Calculated properties

Crystal  Symmetry  Case  Functional  Result  lab value
AgCuS  P4/nmm  at 8 GPa  GGA-PBEsol  unit-cell parameter a 3.807 Å; length of lattice vector c 5.956 Å; volumetric mass density 7.828 g/cm^3; average nearest-neighbor distance ⟨dNN⟩ 2.428 Å; minimum first-shell distance around Ag 2.501 Å; maximum distance from Ag to its first-shell neighbors 2.766 Å  AgCuS (stromeyerite, Cmcm) at ambient pressure: density 6.33 g/cm³ (calculated from X-ray cell)
tetragonal HfV2H4  No. 88  -  r2SCAN meta-GGA  unit-cell parameter a 5.390 Å; length of lattice vector c 7.790 Å; volumetric mass density 8.346 g/cm^3; average nearest-neighbor distance ⟨dNN⟩ 1.822 Å; minimum first-shell distance around V 1.790 Å; maximum distance from V to its first-shell neighbors 1.820 Å  -
Mg2GeSiO6  R3  +0.5% biaxial strain in the (0001) plane  GGA-PBEsol  unit-cell parameter a 4.897 Å; length of lattice vector c 13.63 Å; volumetric mass density 4.316 g/cm^3; average nearest-neighbor distance ⟨dNN⟩ 1.864 Å; minimum first-shell distance around Si 1.788 Å; maximum distance from Si to its first-shell neighbors 1.854 Å  -
rhombohedral Ga4AlAs2Sb3  No. 160  -  GGA-PBE  unit-cell parameter a 4.276 Å; length of lattice vector c 52.27 Å; volumetric mass density 4.940 g/cm^3; average nearest-neighbor distance ⟨dNN⟩ 2.571 Å  -
CaInNH2  P-6m2  -  rev-vdW-DF2  unit-cell parameter a 3.540 Å; length of lattice vector c 9.292 Å; volumetric mass density 2.815 g/cm^3; average nearest-neighbor distance ⟨dNN⟩ 2.202 Å  -
hexagonal TaCo6Ge6  No. 191  +2% uniaxial strain along [1-100]  GGA-PBE  unit-cell parameter a 5.090 Å; length of lattice vector c 7.722 Å; volumetric mass density 9.418 g/cm^3; average nearest-neighbor distance ⟨dNN⟩ 2.447 Å; minimum first-shell distance around Ta 2.589 Å; maximum distance from Ta to its first-shell neighbors 3.189 Å  -
tetragonal ordered GaP0.6As0.4  No. 119  -  GGA-PBE  unit-cell parameter a 3.962 Å; length of lattice vector c 27.97 Å; volumetric mass density 4.473 g/cm^3; average nearest-neighbor distance ⟨dNN⟩ 2.413 Å  -
monoclinic LuScSi2O7  No. 5  -  GGA-PBEsol  unit-cell parameter a 6.595 Å; cell length b 8.617 Å; length of lattice vector c 4.702 Å; volumetric mass density 4.933 g/cm^3; average nearest-neighbor distance ⟨dNN⟩ 1.726 Å; lattice parameter β (conventional cell) 102.1 degrees  -
monoclinic Sn4GeSi7  No. 6  -  GGA-PBEsol  unit-cell parameter a 7.131 Å; cell length b 4.125 Å; length of lattice vector c 10.01 Å; volumetric mass density 4.196 g/cm^3; average nearest-neighbor distance ⟨dNN⟩ 2.430 Å; lattice parameter β (conventional cell) 90.45 degrees  -
L10 PtZn  -  +0.5% biaxial strain in the (001) plane  GGA-PBE  unit-cell parameter a 2.893 Å; length of lattice vector c 3.487 Å; volumetric mass density 14.82 g/cm^3; average nearest-neighbor distance ⟨dNN⟩ 2.688 Å; minimum first-shell distance around Pt 2.688 Å; maximum distance from Pt to its first-shell neighbors 2.893 Å  unstrained PtZn (P4/mmm): a = 2.864, c = 3.51 Å (diffraction)
trigonal MgZn5Se6  No. 156  -  DFT-LDA  unit-cell parameter a 3.966 Å; length of lattice vector c 19.63 Å; volumetric mass density 5.122 g/cm^3; average nearest-neighbor distance ⟨dNN⟩ 2.426 Å; minimum first-shell distance around Se 2.412 Å; maximum distance from Se to its first-shell neighbors 2.555 Å  -
hexagonal Zr6CoAlSb  No. 174  -  GGA-PBEsol  unit-cell parameter a 7.767 Å; length of lattice vector c 3.465 Å; volumetric mass density 6.926 g/cm^3; average nearest-neighbor distance ⟨dNN⟩ 2.768 Å  -